Calculated properties

At the LDA level, rock-salt InSe in Fm-3m (remark: without LO-TO splitting) shows an ω_max(Γ) of 105 1/cm. When InSe (γ (3R), R3m) is measured, the highest zone-centre phonon is 225 cm⁻¹ (single crystal, A1 nonpolar mode, Raman scattering).
According to SevenNet-0 (machine-learned potential), Cr2FeCoO6 in R3 (-0.5% isotropic strain within the (11-20) plane) has an energy relative to the unstrained structure of 0.279 meV per atom and an average in-plane stress (tensile positive) of -0.903 GPa.
At the PET-MAD-S 1.6 (machine-learned potential) level, HfSi3CGe3 in Pmm2 (-2% biaxial strain in the (100) plane) shows a volume of 19.1 Å3/atom.
According to LDA, ZrTiN2 in Cmmm has a DOS within ~0.4 eV of EF of 0.389 states/eV per atom.
At the r2SCAN level, B2PN in P-4m2 shows a calculated lowest direct bandgap of 0.682 eV.
According to LAK, InGaSe3 in Cm has a calculated band gap of 1.09 eV.
According to SevenNet-l3i5 (machine-learned potential), PdNiGe2 in P21/m has a bulk modulus of 121 GPa.
At the PBEsol level, HgZnSe2 in P3m1 (-1.2% [1-100] uniaxial strain) shows an energy relative to the unstrained structure of 0.572 meV per atom and a σ (uniaxial, tension positive) of -0.523 GPa.
At the GFN1-xTB (tight binding) level, Mo3ReS8 in Pmm2 (+0.8% isotropic strain within the (010) plane) (remark: doubtful: it relaxed to a cell whose proportions differ from the given one's by over 8%) shows a DOS within ~0.4 eV of EF of 0.278 states/eV per atom, an energy relative to the unstrained structure of 1.236 meV per atom and an average in-plane stress (tensile positive) of 1.405 GPa.
At the PBE level, L10 FePt in P4/mmm (at 5 GPa) shows a magnetic moment per atom of 1.62 Bohr magnetons per atom. When FePt (P4/mmm) at ambient pressure is measured, the net moment is 1.7 μB/atom.
According to PBEsol, SbS in P6_3/mmc has a formation energy from the elements of -0.02 eV per atom.
According to GW (G0W0 from PBE), zinc-blende AlP in F-43m (on the lattice of GaP) has a calculated lowest direct bandgap of 3.958 eV. In the lab, unstrained AlP (F-43m) shows a smallest direct gap of 3.6 eV (298 K).
At the PBEsol level, BaSnTi2O6 in Pmm2 shows a ΘD (elastic) of 407.5 K.
At the PBE level, V3FeCo2C in Fd-3m shows a lattice parameter along the a axis of 10.73 angstrom.
According to LDA, Sc3GaO6 in R3 (constrained to the In3GaO6 lattice) has an average nearest-neighbor distance of 2.043 angstrom and a mean distance d_avg of the 6 nearest atoms from the Sc site of 2.148 angstrom.
At the PET-OMat-S (machine-learned potential) level, PtPdCo2Si4 in Pm shows a formation energy from the elements of -0.58 eV per atom.